[PBEsol] Ta4NiAl (I422, tetragonal): volume = 16 Å³/atom
[LDA] ordered InP0.5As0.25Sb0.25 (P-4m2, tetragonal): formation energy = -0.1 eV/atom
[r2SCAN] ordered Al0.75Ga0.25Se0.5S0.5 (Pm, monoclinic): calculated band gap = 1.7 eV
[HSE06] VGa (Cmcm, orthorhombic), +1.5% equibiaxial strain in (001), other strain components zero: calculated band gap = 0.0 eV [experimental value: unstrained VGa (phase not stated): band gap 0 eV (a metal, no gap)]
[r2SCAN] CdHg3Zn2Se6 (P3m1): density = 6.746 g/cm³, mean distance to the nearest neighbour = 2.560 Å, lattice constant a = 4.229 Å, lattice constant c = 20.96 Å, mean distance from the Se site to its 4 nearest neighbours = 2.603 Å
[LDA+SOC] KYSe2 (P-3m1, trigonal): calculated smallest direct gap = 2.132 eV
[PBEsol] Nb2Pd (I4/mcm, tetragonal) (remark: doubtful): resistivity at 300 K = 98 μΩ cm
[rVV10] Sc4SeS3Cl4 (Fmm2, orthorhombic): bulk modulus = 34 GPa
[r2SCAN+D3(BJ)] ordered NbS0.75Se1.25 (P3m1, trigonal), -1.2% [1-100] uniaxial strain: lowest optical phonon at the zone centre (negative if imaginary) = 11.84 cm⁻¹
[PBEsol] Rb2VCl3F (Immm, orthorhombic), +0.8% [001] uniaxial strain (remark: not the ground state): magnetic moment = 0.4 μB/atom
[PBEsol] TaWMo2 (Cmmm): lowest optical phonon at the zone centre (negative if imaginary) = 86.45 cm⁻¹, electron-phonon coupling constant λ = 0.213, electrons' mean free path at 300 K = 22.18 nm
[rev-vdW-DF2] LiSn (P2/m, monoclinic) (remark: doubtful: it includes the strain energy of another functional's geometry): formation energy = -0.3 eV/atom [experimental value: LiSn (ζ): formation enthalpy -70.2 kJ/mol]
[HSE06] ordered FrTlI1.5Br0.5 (Pm, monoclinic), +1% [001] uniaxial strain (remark: without LO-TO splitting): highest zone-center phonon = 69 cm-1
[r2SCAN] MnP-type IrSi (Pnma): lattice constant a = 5.545 Å, lattice constant b = 3.269 Å, lattice constant c = 6.262 Å, density = 12.89 g/cm³, mean distance to the nearest neighbour = 2.409 Å [experimental value: a = 5.546 Å (powder, on the paper's own axes), density 13.1 g/cm³]
[HSE06] Zr3ScAg4 (I4mm, tetragonal): calculated band gap = 0.0 eV
[HSE06] PtCd3 (Pmmm): volume = 19 Å³/atom
[SevenNet-l3i5 (machine-learned potential)] CaPtSn (P4/nmm, tetragonal): formation energy = -0.8 eV/atom
[WC] Tl2LiYI6 (Fm-3m, cubic): lowest optical phonon at the zone centre (negative if imaginary) = -43.11 cm⁻¹
[PBEsol] BaZnAlSi2 (I-4m2, tetragonal) (remark: without LO-TO splitting): highest zone-center phonon = 328 cm-1
[r2SCAN] NbZn2 (Immm), on the lattice of NbPd2: lowest optical phonon at the zone centre (negative if imaginary) = 104.2 cm⁻¹
[r2SCAN] Cd3PFI2 (Pm): lowest optical phonon at the zone centre (negative if imaginary) = 25.50 cm⁻¹
[PBEsol] Ta4N2PAs (P-6m2, hexagonal) (remark: without LO-TO splitting): highest zone-center phonon = 516 cm-1
[TASK] elemental silicon (P21/m, monoclinic): calculated band gap = 0.7 eV [experimental value: Si (diamond cubic, Fd-3m): band gap 1.12 eV (300 K, absorptance spectroscopy with Tauc analysis)]
[LDA+U] scheelite-type ScVO4 (I41/a): volume = 10 Å³/atom [experimental value: ScVO4 (I41/amd): volume 11.72 Å³/atom (diffraction)]